C14H24FeKN8 (I4/m): calculated and measured properties

### Volume
| source | value | notes |
|---|---|---|
| r²SCAN+rVV10 | 9.33 Å³/atom | calculated |
| experiment | 9.90 Å³/atom | 298 K, diffraction |